Relaxed structures from a DFT study of interstitial Fe in Al2O3 (R-3c)

They can include metastable forms and reference structures, such as a clean host or a free molecule. Learned potentials proposed many of the starting structures, and made any amorphous part.

A periodic cell (Al32FeO48, charge +4, net moment 2 μB), relaxed in DD-RSH-CAM with forces of up to 0.13 eV/Å left:
81
Lattice="-4.7595 -8.2436 0 -9.5189 0 0 -4.7595 -2.7479 -8.6638" pbc="T T T"
Al -9.522 -8.265 -8.431
Al -11.931 -4.12 -8.431
Al -7.138 -4.107 -8.431
Al -14.29 -8.244 -8.238
O -8.594 -9.618 -7.579
O -8.76 -6.752 -7.65
O -11.006 -5.538 -7.649
O -13.567 -4.248 -7.58
O -8.828 -4.199 -7.649
O -6.432 -2.623 -7.579
O -13.331 -9.595 -7.542
O -15.938 -8.4 -7.542
O -11.152 -8.325 -7.542
O -13.601 -6.738 -7.542
O -6.269 -5.488 -7.543
O -11.171 -2.675 -7.543
Al -11.971 -6.864 -6.785
Al -7.128 -6.927 -6.785
Al -4.771 -2.75 -6.765
Al -9.494 -2.7 -6.786
Al -9.532 -5.496 -6.636
Al -16.678 -9.632 -6.253
Al -11.894 -9.619 -6.252
Al -14.298 -5.482 -6.253
O -15.017 -9.771 -5.411
O -10.265 -9.755 -5.41
O -12.608 -8.114 -5.41
O -7.876 -8.096 -5.396
O -15.247 -6.853 -5.411
O -10.293 -6.79 -5.369
O -12.609 -5.634 -5.396
O -8.028 -5.513 -5.368
O -10.27 -4.192 -5.368
O -5.479 -4.007 -5.41
O -8.109 -2.764 -5.396
O -12.85 -2.733 -5.41
Al -9.508 -8.354 -4.584
Al -14.291 -8.245 -4.572
Al -12.018 -4.09 -4.583
Al -7.069 -4.048 -4.583
Fe -9.531 -5.497 -4.329
Al -11.992 -6.946 -4.075
Al -7.044 -6.904 -4.075
Al -4.771 -2.75 -4.086
Al -9.554 -2.64 -4.074
O -10.953 -8.231 -3.262
O -8.791 -6.802 -3.29
O -11.033 -5.481 -3.29
O -6.453 -5.361 -3.262
O -8.769 -4.204 -3.289
O -11.186 -2.899 -3.262
O -6.212 -8.262 -3.248
O -13.583 -6.988 -3.248
O -3.814 -4.142 -3.248
O -6.454 -2.88 -3.248
O -8.797 -1.239 -3.248
O -4.045 -1.223 -3.247
Al -4.763 -5.512 -2.406
Al -7.168 -1.376 -2.406
Al -2.383 -1.363 -2.406
Al -9.53 -5.499 -2.021
Al -9.567 -8.294 -1.873
Al -14.29 -8.245 -1.893
Al -11.934 -4.068 -1.873
Al -7.091 -4.13 -1.873
O -12.63 -8.371 -1.079
O -7.891 -8.32 -1.115
O -5.495 -6.747 -1.078
O -12.793 -5.507 -1.116
O -5.461 -4.257 -1.116
O -7.91 -2.669 -1.116
O -3.124 -2.595 -1.116
O -10.468 -1.377 -1.079
O -5.73 -1.4 -1.116
O -10.234 -6.796 -1.01
O -8.056 -5.457 -1.009
O -10.302 -4.243 -1.009
Al -4.772 -2.751 -0.42
Al -11.924 -6.888 -0.227
Al -7.131 -6.875 -0.227
Al -9.539 -2.73 -0.227

A periodic cell (Al32FeO48, charge +1, net moment 3 μB), relaxed in DD-RSH-CAM with forces of up to 0.18 eV/Å left:
81
Lattice="-4.7595 -8.2436 0 -9.5189 0 0 -4.7595 -2.7479 -8.6638" pbc="T T T"
Al -9.523 -8.255 -8.436
Al -11.904 -4.114 -8.433
Al -7.127 -4.121 -8.436
Al -14.275 -8.242 -8.301
O -13.348 -9.621 -7.557
O -8.598 -9.613 -7.579
O -15.933 -8.36 -7.556
O -11.169 -8.363 -7.585
O -8.77 -6.751 -7.63
O -13.545 -6.75 -7.554
O -10.975 -5.515 -7.629
O -6.206 -5.494 -7.587
O -13.542 -4.236 -7.577
O -8.802 -4.219 -7.627
O -11.176 -2.631 -7.584
O -6.415 -2.64 -7.578
Al -11.898 -6.884 -6.736
Al -7.119 -6.868 -6.741
Al -4.759 -2.75 -6.746
Al -9.528 -2.735 -6.74
Al -9.507 -5.495 -6.523
Al -16.664 -9.616 -6.253
Al -11.898 -9.625 -6.253
Al -14.27 -5.495 -6.251
O -10.448 -6.936 -5.459
O -7.802 -5.589 -5.469
O -10.3 -3.974 -5.458
O -10.256 -9.754 -5.416
O -15.007 -9.722 -5.412
O -12.633 -8.141 -5.409
O -7.87 -8.12 -5.411
O -15.189 -6.878 -5.41
O -12.611 -5.615 -5.407
O -5.467 -4.008 -5.419
O -8.075 -2.761 -5.412
O -12.836 -2.73 -5.415
Al -9.515 -8.306 -4.578
Al -14.274 -8.246 -4.568
Al -11.95 -4.093 -4.575
Al -7.094 -4.096 -4.584
Fe -9.519 -5.497 -4.332
Al -11.943 -6.899 -4.079
Al -7.087 -6.901 -4.087
Al -9.522 -2.689 -4.085
Al -4.763 -2.749 -4.095
O -10.962 -8.234 -3.251
O -6.426 -5.379 -3.256
O -3.848 -4.117 -3.253
O -11.167 -2.875 -3.252
O -6.404 -2.854 -3.254
O -4.03 -1.273 -3.251
O -6.201 -8.264 -3.248
O -13.57 -6.986 -3.244
O -8.737 -7.02 -3.205
O -11.235 -5.406 -3.194
O -8.589 -4.059 -3.204
O -8.781 -1.241 -3.247
Al -4.767 -5.5 -2.412
Al -7.139 -1.37 -2.41
Al -2.373 -1.378 -2.411
Al -9.529 -5.499 -2.14
Al -9.509 -8.259 -1.923
Al -14.279 -8.245 -1.917
Al -11.918 -4.126 -1.922
Al -7.139 -4.11 -1.927
O -12.623 -8.355 -1.085
O -7.862 -8.363 -1.079
O -5.495 -6.758 -1.086
O -12.831 -5.501 -1.076
O -5.492 -4.245 -1.109
O -7.868 -2.632 -1.078
O -3.104 -2.635 -1.107
O -10.44 -1.381 -1.085
O -5.689 -1.374 -1.106
O -10.235 -6.775 -1.036
O -8.062 -5.48 -1.034
O -10.267 -4.244 -1.033
Al -4.762 -2.752 -0.362
Al -11.91 -6.873 -0.227
Al -7.133 -6.881 -0.23
Al -9.515 -2.74 -0.227

A periodic cell (Al32FeO48, net moment 2 μB), relaxed in DD-RSH-CAM:
81
Lattice="-4.7595 -8.2436 0 -9.5189 0 0 -4.7595 -2.7479 -8.6638" pbc="T T T"
Al -9.524 -8.254 -8.43
Al -11.904 -4.115 -8.43
Al -7.129 -4.124 -8.429
Al -14.278 -8.245 -8.34
O -13.354 -9.624 -7.572
O -8.6 -9.617 -7.58
O -15.933 -8.355 -7.572
O -11.179 -8.37 -7.593
O -13.547 -6.754 -7.573
O -8.781 -6.753 -7.607
O -10.978 -5.509 -7.608
O -6.199 -5.498 -7.593
O -13.545 -4.232 -7.579
O -8.799 -4.229 -7.605
O -11.178 -2.621 -7.594
O -6.412 -2.64 -7.579
Al -11.907 -6.891 -6.73
Al -7.119 -6.868 -6.729
Al -9.532 -2.735 -6.73
Al -4.759 -2.749 -6.734
Al -9.523 -5.499 -6.453
Al -16.661 -9.617 -6.25
Al -11.898 -9.624 -6.25
Al -14.274 -5.495 -6.25
O -10.503 -6.99 -5.458
O -7.726 -5.606 -5.458
O -10.324 -3.899 -5.461
O -15.008 -9.702 -5.415
O -10.25 -9.749 -5.416
O -12.651 -8.152 -5.416
O -7.864 -8.13 -5.423
O -15.17 -6.885 -5.415
O -12.624 -5.617 -5.422
O -5.471 -4.006 -5.416
O -8.068 -2.75 -5.422
O -12.834 -2.738 -5.416
Al -9.511 -8.275 -4.573
Al -14.277 -8.245 -4.568
Al -11.928 -4.114 -4.574
Al -7.115 -4.104 -4.573
Fe -9.513 -5.495 -4.327
Al -11.921 -6.891 -4.09
Al -7.109 -6.882 -4.09
Al -9.524 -2.718 -4.089
Al -4.759 -2.749 -4.095
O -6.202 -8.257 -3.247
O -10.969 -8.245 -3.242
O -8.713 -7.104 -3.206
O -13.565 -6.987 -3.247
O -11.308 -5.39 -3.206
O -6.414 -5.378 -3.242
O -3.864 -4.11 -3.248
O -8.53 -3.994 -3.204
O -11.172 -2.865 -3.241
O -6.383 -2.841 -3.247
O -4.028 -1.295 -3.247
O -8.786 -1.243 -3.248
Al -4.764 -5.499 -2.413
Al -7.138 -1.37 -2.413
Al -2.375 -1.378 -2.413
Al -9.522 -5.499 -2.206
Al -9.505 -8.263 -1.934
Al -14.278 -8.245 -1.929
Al -11.92 -4.126 -1.933
Al -7.133 -4.103 -1.934
O -12.626 -8.354 -1.084
O -7.859 -8.374 -1.069
O -10.239 -6.768 -1.057
O -5.493 -6.762 -1.085
O -12.838 -5.497 -1.07
O -8.062 -5.487 -1.056
O -10.258 -4.242 -1.055
O -5.491 -4.24 -1.091
O -7.859 -2.623 -1.069
O -3.105 -2.64 -1.091
O -10.438 -1.378 -1.084
O -5.683 -1.371 -1.091
Al -4.76 -2.75 -0.321
Al -11.909 -6.871 -0.233
Al -7.134 -6.88 -0.234
Al -9.514 -2.741 -0.234

A periodic cell (Al32FeO48, charge -1, net moment 3 μB), relaxed in DD-RSH-CAM:
81
Lattice="-4.7595 -8.2436 0 -9.5189 0 0 -4.7595 -2.7479 -8.6638" pbc="T T T"
Al -9.547 -8.262 -8.451
Al -11.915 -4.109 -8.469
Al -7.129 -4.141 -8.379
Al -14.285 -8.227 -8.261
O -8.621 -9.684 -7.694
O -8.809 -6.758 -7.656
O -11.008 -5.498 -7.669
O -8.855 -4.217 -7.676
O -13.351 -9.63 -7.568
O -15.928 -8.361 -7.605
O -11.175 -8.378 -7.585
O -6.196 -5.502 -7.599
O -13.544 -4.23 -7.596
O -11.162 -2.665 -7.584
O -6.414 -2.648 -7.554
O -13.587 -6.723 -7.518
Al -11.926 -6.864 -6.784
Al -4.759 -2.757 -6.762
Al -7.152 -6.896 -6.665
Al -9.498 -2.764 -6.737
Al -9.53 -5.486 -6.509
Al -16.617 -9.715 -6.336
Al -11.881 -9.613 -6.272
Al -14.306 -5.505 -6.237
O -7.87 -8.31 -5.722
O -7.845 -5.382 -5.702
O -10.559 -6.886 -5.576
O -14.998 -9.764 -5.428
O -10.225 -9.726 -5.43
O -12.669 -8.153 -5.42
O -15.228 -6.874 -5.426
O -12.656 -5.605 -5.412
O -10.248 -4.057 -5.438
O -5.463 -3.992 -5.421
O -12.816 -2.771 -5.441
O -8.067 -2.736 -5.412
Al -9.364 -8.205 -4.78
Al -14.335 -8.225 -4.588
Al -11.923 -4.138 -4.588
Al -7.101 -4.125 -4.629
Fe -9.326 -5.806 -4.234
Al -11.924 -6.919 -4.12
Al -9.508 -2.721 -4.087
Al -4.748 -2.702 -4.102
Al -7.295 -6.932 -3.744
O -13.586 -6.986 -3.263
O -11.212 -5.403 -3.253
O -6.419 -5.337 -3.254
O -3.844 -4.109 -3.27
O -11.159 -2.883 -3.265
O -6.405 -2.827 -3.267
O -8.793 -1.247 -3.258
O -6.214 -8.3 -3.227
O -10.977 -8.2 -3.219
O -8.59 -4.081 -3.201
O -3.997 -1.255 -3.233
O -8.417 -6.866 -2.382
Al -4.773 -5.487 -2.442
Al -2.377 -1.423 -2.361
Al -7.129 -1.331 -2.438
Al -9.461 -5.446 -2.043
Al -11.911 -4.147 -1.953
Al -14.282 -8.256 -1.932
Al -9.5 -8.228 -1.929
Al -7.126 -4.057 -1.926
O -12.626 -8.343 -1.105
O -5.544 -6.754 -1.129
O -12.856 -5.505 -1.12
O -5.485 -4.228 -1.124
O -3.098 -2.689 -1.113
O -7.878 -2.593 -1.098
O -10.418 -1.393 -1.088
O -5.692 -1.364 -1.127
O -7.834 -8.509 -0.963
O -10.285 -6.734 -0.984
O -10.29 -4.198 -1.046
O -8.047 -5.252 -0.83
Al -4.756 -2.74 -0.355
Al -7.209 -6.876 -0.314
Al -11.929 -6.845 -0.259
Al -9.522 -2.727 -0.219

A periodic cell (Al32FeO48, charge -2, net moment 2 μB), relaxed in DD-RSH-CAM with forces of up to 0.15 eV/Å left:
81
Lattice="-4.7595 -8.2436 0 -9.5189 0 0 -4.7595 -2.7479 -8.6638" pbc="T T T"
Al -11.912 -4.107 -8.475
Al -9.561 -8.265 -8.449
Al -14.295 -8.202 -8.282
Al -7.116 -4.177 -8.32
O -8.615 -9.664 -7.67
O -8.817 -6.766 -7.651
O -11.021 -5.497 -7.669
O -13.351 -9.631 -7.619
O -15.943 -8.36 -7.597
O -11.168 -8.372 -7.576
O -6.201 -5.527 -7.595
O -13.552 -4.223 -7.609
O -8.864 -4.24 -7.649
O -11.179 -2.651 -7.59
O -13.597 -6.711 -7.532
O -6.404 -2.664 -7.548
Al -11.934 -6.87 -6.783
Al -9.512 -2.752 -6.754
Al -4.763 -2.753 -6.758
Al -7.171 -6.892 -6.633
Al -9.56 -5.488 -6.495
Al -16.654 -9.666 -6.321
Al -11.876 -9.606 -6.315
Al -14.318 -5.501 -6.253
O -7.889 -5.426 -5.681
O -7.907 -8.254 -5.643
O -10.539 -6.881 -5.578
O -12.678 -8.139 -5.45
O -12.676 -5.603 -5.467
O -10.271 -4.025 -5.454
O -8.075 -2.718 -5.458
O -15.012 -9.739 -5.446
O -10.23 -9.714 -5.428
O -15.224 -6.866 -5.446
O -5.494 -3.994 -5.433
O -12.833 -2.755 -5.449
Al -9.428 -8.165 -4.684
Al -14.351 -8.207 -4.596
Al -11.957 -4.135 -4.605
Al -7.143 -4.122 -4.624
Fe -9.385 -5.778 -4.189
Al -11.934 -6.898 -4.125
Al -9.518 -2.708 -4.11
Al -4.765 -2.686 -4.11
Al -7.348 -6.883 -3.617
O -11.366 -5.359 -3.354
O -11.014 -8.235 -3.267
O -13.6 -6.98 -3.28
O -3.892 -4.078 -3.29
O -8.52 -3.984 -3.272
O -11.16 -2.873 -3.277
O -6.385 -2.798 -3.266
O -8.799 -1.231 -3.278
O -6.222 -8.299 -3.226
O -6.4 -5.316 -3.244
O -3.994 -1.237 -3.228
Al -4.759 -5.472 -2.445
Al -7.137 -1.327 -2.448
Al -2.369 -1.46 -2.329
Al -9.303 -5.568 -2.052
O -8.084 -6.965 -2.043
Al -11.871 -4.195 -1.989
Al -14.285 -8.259 -1.947
Al -9.453 -8.229 -1.934
Al -7.107 -4.017 -1.944
O -12.623 -8.332 -1.112
O -5.517 -6.766 -1.111
O -12.844 -5.525 -1.132
O -10.256 -4.255 -1.078
O -5.477 -4.225 -1.121
O -3.079 -2.78 -1.126
O -7.867 -2.564 -1.111
O -10.388 -1.419 -1.096
O -5.68 -1.36 -1.128
O -10.249 -6.77 -0.984
O -3.084 -0.449 -0.898
O -8.022 -5.153 -0.813
Al -7.243 -6.925 -0.423
Al -4.727 -2.747 -0.362
Al -11.918 -6.852 -0.259
Al -9.509 -2.754 -0.246

A periodic cell (Al32FeO48, charge -3, net moment 1 μB), relaxed in DD-RSH-CAM with forces of up to 0.12 eV/Å left:
81
Lattice="-4.7595 -8.2436 0 -9.5189 0 0 -4.7595 -2.7479 -8.6638" pbc="T T T"
Al -11.909 -4.094 -8.481
Al -9.561 -8.25 -8.438
Al -14.3 -8.196 -8.321
Al -7.129 -4.191 -8.314
O -8.623 -9.672 -7.684
O -11.037 -5.481 -7.664
O -8.886 -4.233 -7.655
O -13.357 -9.623 -7.626
O -15.942 -8.353 -7.612
O -11.174 -8.379 -7.574
O -8.831 -6.759 -7.64
O -6.202 -5.524 -7.592
O -13.558 -4.217 -7.608
O -6.412 -2.661 -7.556
O -11.176 -2.64 -7.599
O -13.604 -6.708 -7.538
Al -11.947 -6.862 -6.784
Al -4.766 -2.754 -6.761
Al -9.509 -2.745 -6.76
Al -7.195 -6.892 -6.605
Al -9.598 -5.465 -6.46
Al -16.643 -9.685 -6.343
Al -11.884 -9.6 -6.302
Al -14.328 -5.503 -6.257
O -7.908 -8.3 -5.689
O -7.916 -5.396 -5.734
O -10.567 -6.874 -5.588
O -15.015 -9.723 -5.453
O -12.688 -8.137 -5.459
O -15.218 -6.866 -5.457
O -12.687 -5.595 -5.481
O -10.29 -3.977 -5.47
O -12.839 -2.768 -5.465
O -8.076 -2.711 -5.472
O -10.236 -9.735 -5.432
O -5.516 -4.005 -5.428
Al -9.359 -8.26 -4.679
Al -14.35 -8.197 -4.59
Al -7.183 -4.163 -4.606
Al -11.953 -4.141 -4.615
Fe -9.276 -6.019 -4.225
Al -11.9 -6.91 -4.123
Al -9.527 -2.698 -4.117
Al -4.78 -2.724 -4.106
Al -7.289 -6.853 -3.51
O -11.377 -5.353 -3.37
O -11.107 -8.278 -3.252
O -13.598 -6.975 -3.281
O -3.886 -4.08 -3.291
O -8.499 -3.902 -3.268
O -11.165 -2.866 -3.28
O -8.815 -1.222 -3.279
O -6.209 -8.3 -3.203
O -6.341 -5.286 -3.191
O -6.371 -2.797 -3.248
O -3.993 -1.293 -3.241
Al -4.721 -5.466 -2.424
Al -7.16 -1.351 -2.435
Al -2.379 -1.463 -2.313
Al -9.499 -8.152 -2.055
Al -9.272 -5.532 -2.096
O -8.055 -6.96 -1.964
Al -11.855 -4.191 -2.005
Al -14.286 -8.259 -1.942
Al -7.086 -4.007 -1.935
O -12.64 -8.331 -1.097
O -5.508 -6.764 -1.094
O -12.835 -5.518 -1.136
O -10.256 -4.235 -1.087
O -5.464 -4.209 -1.093
O -3.073 -2.798 -1.118
O -7.864 -2.549 -1.103
O -10.375 -1.424 -1.094
O -5.685 -1.342 -1.133
O -10.259 -6.741 -0.994
O -3.069 -0.481 -0.902
O -8.018 -5.11 -0.815
Al -7.234 -6.949 -0.379
Al -4.724 -2.718 -0.356
Al -11.917 -6.845 -0.269
Al -9.506 -2.753 -0.244

A periodic cell (Al32FeO48, charge -4), relaxed in DD-RSH-CAM with forces of up to 0.18 eV/Å left:
81
Lattice="-4.7595 -8.2436 0 -9.5189 0 0 -4.7595 -2.7479 -8.6638" pbc="T T T"
Al -9.522 -8.265 -8.391
Al -14.206 -8.227 -8.343
Al -11.919 -4.166 -8.348
Al -7.149 -4.315 -8.212
O -15.336 -5.593 -7.969
O -8.978 -4.123 -7.748
O -13.362 -9.634 -7.569
O -15.897 -8.387 -7.568
O -6.404 -2.711 -7.563
O -8.591 -9.603 -7.534
O -11.152 -8.424 -7.538
O -13.391 -6.862 -7.531
O -8.741 -6.836 -7.543
O -10.918 -5.548 -7.499
O -11.205 -2.619 -7.531
O -13.414 -4.113 -7.41
Al -6.993 -6.858 -6.804
Al -9.554 -2.75 -6.756
Al -11.84 -6.898 -6.7
Al -4.738 -2.738 -6.68
Al -14.151 -5.503 -6.487
O -7.413 -5.129 -6.531
Al -11.922 -9.543 -6.251
Al -16.694 -9.579 -6.205
Al -9.337 -5.674 -6.204
O -15.162 -6.767 -5.565
O -8.112 -2.599 -5.509
O -10.281 -9.767 -5.396
O -15.058 -9.603 -5.387
O -12.691 -8.115 -5.389
O -7.91 -8.127 -5.407
O -10.522 -7.055 -5.408
O -12.587 -5.602 -5.409
O -5.425 -3.996 -5.419
O -10.298 -3.82 -5.35
O -12.835 -2.695 -5.342
Al -7.204 -4.129 -5.116
Al -14.391 -8.058 -4.565
Al -11.931 -4.104 -4.563
Al -9.534 -8.33 -4.519
Al -11.911 -6.932 -4.093
Fe -9.041 -4.813 -4.088
Al -9.62 -2.493 -4.08
Al -4.829 -2.839 -4.029
Al -7.469 -6.579 -3.858
O -6.285 -8.154 -3.268
O -11.149 -5.432 -3.286
O -8.812 -1.066 -3.294
O -11.061 -8.344 -3.223
O -13.544 -6.917 -3.233
O -3.825 -4.164 -3.208
O -6.432 -2.875 -3.187
O -11.297 -2.822 -3.234
O -4.088 -1.42 -3.175
O -8.907 -7.35 -3.081
O -6.229 -5.538 -3.077
O -8.998 -3.384 -2.708
Al -7.434 -4.322 -2.544
Al -2.399 -1.324 -2.374
Al -4.718 -5.486 -2.283
Al -7.206 -1.45 -2.346
Al -9.53 -5.815 -2.232
Al -14.27 -8.194 -1.962
Al -11.92 -4.168 -1.931
Al -9.56 -8.439 -1.84
O -10.414 -1.356 -1.266
O -7.861 -8.432 -1.06
O -12.65 -8.329 -1.056
O -12.766 -5.564 -1.068
O -10.323 -4.494 -1.073
O -10.277 -6.942 -1.017
O -5.455 -6.822 -0.982
O -8.082 -5.612 -1.001
O -5.351 -4.301 -0.982
O -3.08 -2.705 -0.988
O -5.741 -1.455 -1.046
Al -9.551 -2.873 -0.876
O -7.84 -2.529 -0.928
Al -7.134 -6.967 -0.218
Al -11.897 -6.921 -0.193
Al -4.797 -2.793 -0.206

A periodic cell (Al32FeO48, charge -4), relaxed in DD-RSH-CAM with forces of up to 0.14 eV/Å left:
81
Lattice="-4.7595 -8.2436 0 -9.5189 0 0 -4.7595 -2.7479 -8.6638" pbc="T T T"
Al -9.527 -8.271 -8.395
Al -14.207 -8.228 -8.346
Al -11.916 -4.152 -8.341
Al -7.128 -4.318 -8.229
O -15.294 -5.587 -7.986
O -8.987 -4.127 -7.742
O -13.357 -9.631 -7.584
O -15.896 -8.391 -7.564
O -8.742 -6.857 -7.556
O -6.4 -2.71 -7.568
O -8.591 -9.604 -7.528
O -11.151 -8.425 -7.54
O -13.38 -6.876 -7.524
O -10.92 -5.55 -7.508
O -11.201 -2.612 -7.522
O -13.397 -4.105 -7.392
Al -6.989 -6.882 -6.79
Al -11.832 -6.904 -6.692
Al -9.55 -2.749 -6.734
Al -4.742 -2.736 -6.675
O -7.391 -5.168 -6.589
Al -14.143 -5.505 -6.496
Al -11.913 -9.554 -6.258
Al -9.352 -5.655 -6.316
Al -16.688 -9.593 -6.192
O -15.144 -6.782 -5.556
O -8.103 -2.606 -5.529
O -10.287 -9.763 -5.386
O -15.045 -9.58 -5.381
O -12.67 -8.122 -5.383
O -7.9 -8.135 -5.399
O -10.498 -7.044 -5.404
O -12.588 -5.607 -5.407
O -5.434 -4.005 -5.424
O -10.375 -3.735 -5.307
O -12.86 -2.684 -5.326
Al -7.214 -4.191 -5.166
Al -14.352 -8.083 -4.573
Al -11.961 -4.092 -4.552
Al -9.529 -8.321 -4.512
Fe -9.037 -4.877 -4.183
Al -11.914 -6.925 -4.091
Al -9.616 -2.525 -4.066
Al -4.85 -2.824 -4.034
Al -7.335 -6.688 -3.887
O -6.279 -8.162 -3.272
O -11.208 -5.437 -3.26
O -8.806 -1.087 -3.283
O -11.053 -8.325 -3.218
O -13.552 -6.928 -3.231
O -3.847 -4.153 -3.21
O -6.421 -2.854 -3.152
O -11.309 -2.819 -3.199
O -4.091 -1.398 -3.175
O -8.889 -7.311 -3.087
O -6.246 -5.55 -3.03
O -9.005 -3.415 -2.663
Al -7.409 -4.298 -2.523
Al -2.407 -1.328 -2.365
Al -4.718 -5.486 -2.278
Al -7.193 -1.431 -2.333
Al -9.587 -5.787 -2.233
Al -14.267 -8.195 -1.951
Al -11.933 -4.162 -1.927
Al -9.557 -8.412 -1.848
O -10.423 -1.348 -1.256
O -7.864 -8.424 -1.064
O -12.649 -8.319 -1.058
O -12.786 -5.56 -1.059
O -10.351 -4.498 -1.06
O -10.282 -6.935 -1.012
O -5.457 -6.826 -0.975
O -8.096 -5.592 -1.031
O -5.37 -4.293 -0.986
O -3.091 -2.698 -0.984
O -5.736 -1.429 -1.044
Al -9.545 -2.878 -0.891
O -7.834 -2.514 -0.92
Al -7.143 -6.956 -0.229
Al -11.901 -6.915 -0.181
Al -4.807 -2.782 -0.235

A periodic cell (Al32FeO48, charge +5, net moment 1 μB), relaxed in DD-RSH-CAM with forces of up to 0.15 eV/Å left:
81
Lattice="-4.7595 -8.2436 0 -9.5189 0 0 -4.7595 -2.7479 -8.6638" pbc="T T T"
Al -9.53 -8.268 -8.432
Al -7.174 -4.083 -8.43
Al -11.918 -4.027 -8.366
Al -14.3 -8.252 -8.239
O -8.782 -6.747 -7.663
O -11.053 -5.523 -7.692
O -8.852 -4.183 -7.656
O -8.593 -9.617 -7.582
O -13.571 -4.25 -7.58
O -6.436 -2.619 -7.576
O -13.329 -9.584 -7.543
O -15.948 -8.385 -7.538
O -11.158 -8.319 -7.547
O -13.615 -6.733 -7.547
O -6.294 -5.473 -7.527
O -11.155 -2.639 -7.52
Al -11.981 -6.866 -6.793
Al -7.152 -6.92 -6.78
Al -9.478 -2.683 -6.77
Al -4.774 -2.742 -6.762
Al -9.557 -5.487 -6.654
Al -11.888 -9.61 -6.256
Al -16.672 -9.623 -6.24
Al -14.294 -5.481 -6.212
O -15.003 -9.762 -5.391
O -10.265 -9.752 -5.404
O -12.605 -8.114 -5.405
O -7.87 -8.092 -5.397
O -15.244 -6.853 -5.406
O -10.293 -6.782 -5.386
O -12.604 -5.631 -5.401
O -8.028 -5.504 -5.386
O -10.267 -4.19 -5.371
O -5.472 -3.998 -5.408
O -8.106 -2.754 -5.399
O -12.844 -2.729 -5.41
Al -9.496 -8.348 -4.596
Al -14.284 -8.238 -4.573
Al -12.006 -4.084 -4.583
Al -7.073 -4.042 -4.623
Fe -9.519 -5.501 -4.337
Al -11.983 -6.923 -4.092
Al -7.038 -6.926 -4.076
Al -4.761 -2.752 -4.089
Al -9.548 -2.647 -4.063
O -10.924 -8.194 -3.281
O -8.779 -6.803 -3.295
O -11.021 -5.48 -3.292
O -6.427 -5.384 -3.289
O -8.747 -4.209 -3.281
O -3.808 -4.148 -3.252
O -11.18 -2.904 -3.253
O -6.188 -8.279 -3.246
O -13.563 -7.015 -3.246
O -6.469 -2.886 -3.235
O -8.759 -1.297 -3.173
O -4.045 -1.222 -3.244
Al -7.077 -1.289 -2.483
Al -4.729 -5.534 -2.408
Al -2.379 -1.369 -2.409
Al -9.543 -5.497 -2.018
Al -7.059 -4.248 -1.98
Al -14.286 -8.262 -1.875
Al -9.54 -8.285 -1.864
Al -11.942 -4.065 -1.874
O -12.615 -8.403 -1.068
O -7.882 -8.32 -1.11
O -5.488 -6.754 -1.081
O -12.798 -5.509 -1.122
O -5.478 -4.263 -1.134
O -7.989 -2.798 -1.08
O -3.133 -2.591 -1.121
O -10.472 -1.39 -1.064
O -5.757 -1.402 -1.131
O -10.237 -6.802 -1.005
O -8.048 -5.466 -1.024
O -10.323 -4.244 -0.997
Al -4.785 -2.759 -0.439
Al -11.927 -6.863 -0.222
Al -7.125 -6.872 -0.224
Al -9.671 -2.744 -0.131

A periodic cell (Al32FeO48, charge +2, net moment 4 μB), relaxed in DD-RSH-CAM with forces of up to 0.11 eV/Å left:
81
Lattice="-4.7595 -8.2436 0 -9.5189 0 0 -4.7595 -2.7479 -8.6638" pbc="T T T"
Al -9.513 -8.27 -8.435
Al -11.903 -4.124 -8.435
Al -7.118 -4.127 -8.435
Al -14.27 -8.254 -8.259
O -8.586 -9.624 -7.577
O -11.155 -8.365 -7.57
O -8.757 -6.761 -7.646
O -10.976 -5.532 -7.646
O -6.212 -5.501 -7.571
O -13.538 -4.249 -7.576
O -8.8 -4.224 -7.644
O -11.166 -2.652 -7.571
O -6.409 -2.647 -7.577
O -13.334 -9.628 -7.54
O -15.928 -8.377 -7.54
O -13.549 -6.756 -7.54
Al -4.752 -2.759 -6.753
Al -11.9 -6.889 -6.744
Al -7.119 -6.885 -6.745
Al -9.513 -2.746 -6.745
Al -9.511 -5.507 -6.586
Al -11.889 -9.637 -6.25
Al -16.658 -9.627 -6.25
Al -14.265 -5.503 -6.25
O -10.395 -6.901 -5.451
O -7.861 -5.577 -5.45
O -10.277 -4.046 -5.452
O -10.25 -9.767 -5.414
O -14.998 -9.749 -5.404
O -12.614 -8.14 -5.404
O -7.863 -8.123 -5.399
O -15.2 -6.879 -5.404
O -12.6 -5.629 -5.398
O -5.454 -4.019 -5.414
O -8.072 -2.772 -5.398
O -12.829 -2.739 -5.413
Al -14.271 -8.256 -4.569
Al -9.509 -8.337 -4.585
Al -11.963 -4.095 -4.584
Al -7.061 -4.09 -4.584
Fe -9.511 -5.507 -4.329
Al -11.961 -6.924 -4.074
Al -7.06 -6.919 -4.075
Al -4.752 -2.759 -4.089
Al -9.513 -2.677 -4.073
O -10.951 -8.242 -3.26
O -6.423 -5.385 -3.26
O -3.822 -4.135 -3.254
O -11.159 -2.891 -3.259
O -6.408 -2.874 -3.254
O -4.025 -1.265 -3.254
O -6.193 -8.276 -3.245
O -13.568 -6.995 -3.244
O -8.745 -6.968 -3.206
O -11.161 -5.437 -3.208
O -8.627 -4.113 -3.207
O -8.773 -1.248 -3.244
Al -4.758 -5.512 -2.408
Al -7.133 -1.378 -2.408
Al -2.364 -1.388 -2.408
Al -9.511 -5.508 -2.073
Al -14.271 -8.255 -1.906
Al -9.509 -8.269 -1.913
Al -11.903 -4.129 -1.913
Al -7.122 -4.125 -1.914
O -12.613 -8.368 -1.081
O -7.856 -8.363 -1.087
O -5.484 -6.766 -1.082
O -12.81 -5.513 -1.087
O -5.474 -4.259 -1.118
O -7.867 -2.649 -1.088
O -3.094 -2.637 -1.118
O -10.437 -1.391 -1.081
O -5.688 -1.386 -1.118
O -10.222 -6.79 -1.014
O -8.047 -5.482 -1.013
O -10.265 -4.253 -1.012
Al -4.752 -2.761 -0.399
Al -11.904 -6.887 -0.223
Al -7.119 -6.89 -0.223
Al -9.509 -2.744 -0.223
